Calculated properties

* Hf2MoSb [P4/mmm]: r²SCAN volume per atom 20 Å3/atom
* Ti4C2GeAl [P-6m2]: HSE06 calculated bandgap energy 0.0 eV
* Ga5Al3N7Sb [P3m1]: HSE06 D(E) averaged from about 0.4 eV below to about 0.4 eV above EF 0.057 states/eV per atom
* KCuCl2 [R-3m]: WC calculated bandgap energy 3.3 eV
* MoIr3 [P63/mmc], ε_biax = +1.5% in the (0001) plane: HSE06 (remark: without LO-TO splitting) ω_max(Γ) 217 cm⁻¹
* Fr2CdH4 [I4/mmm], +1.8% [001]/[110] shear strain: PBEsol strain energy 0.130 meV per atom, shear stress τ 0.114 GPa
* BaLu2O4 [Cmcm]: HSE06 (remark: without LO-TO splitting) ω_max(Γ) 595 cm⁻¹
* TiFe2Co2Au [Imm2]: r²SCAN (remark: doubtful) lattice constant a 4.812 angstrom, b-axis length 4.823 angstrom, c 6.753 angstrom, crystal density 10.05 g/cm^3, average distance from each atom to its closest neighbor 2.520 angstrom, shortest bond length from Fe to its first coordination sphere 2.394 angstrom
* In2Ga4AsP3BiSb [C2]: r2SCAN+rVV10 formation energy -0.2 eV per atom
* CaAgGa2Si [Imm2]: PBEsol lowest zone-center optical phonon frequency (negative if imaginary) 54.98 cm⁻¹, electron-phonon coupling constant λ 0.324, conduction-electron mean free path at room temperature 13.30 nm
* CuAl [P6/mmm]: r²SCAN calculated bandgap energy 0.0 eV; vs lab value: CuAl (C2/m): band gap 0 eV (metallic, no gap)
* Pb5Sn3Se8 [R-3m]: PET-OMat-S (machine-learned potential) formation energy -0.5 eV per atom
* tetragonal SiS2 [I-42d]: r²SCAN lattice constant a 5.554 angstrom, c 8.696 angstrom, crystal density 2.283 g/cm^3, average distance from each atom to its closest neighbor 2.138 angstrom, average bond length from S to its 2 closest atoms 2.138 angstrom; vs lab value: a = 5.42, c = 8.718 Å (diffraction); SiS2 (Ibam): density 2 g/cm³
* 3R-silver gallate: M06-SX calculated bandgap energy 2.4 eV; vs lab value: band gap 2.38 eV (α, delafossite)
* YCo2Ni2Sn [Cmmm]: HSEsol net magnetization 0.7 μ_B/atom
* MoNi5 [Cmmm], under 2 GPa: r²SCAN (remark: without LO-TO splitting) ω_max(Γ) 277 cm⁻¹
* IrBiS [Pca21]: PBEsol formation energy -0.3 eV per atom
* Ge5Pb3C6 [Cm]: PET-MAD-S 1.6 (machine-learned potential) volume per atom 17 Å3/atom
* Rb3K2AgBiSb [R3m]: revPBE0 aggregate shear-wave velocity VS 1.283 km/s, ΘD (elastic) 122.0 K
* La2NbAsO8 [I-4m2], ε_biax = +2% in the (100) plane: revM11 calculated bandgap energy 11.4 eV
* Zr4C3O [Cmmm]: HSE06 calculated bandgap energy 0.0 eV
* HfAg2Au [I4/mmm]: HSEsol D(E) averaged from about 0.2 eV below to about 0.2 eV above EF 0.419 states/eV per atom, average Fermi velocity 5.572 10⁵ m/s
* CoNi3Mn2 [P2/m]: vdW-DF (remark: not the ground state; doubtful: it includes the strain energy of another functional's geometry) formation energy 0.1 eV per atom
* CsZnP [P63/mmc]: r²SCAN calculated bandgap energy 0.7 eV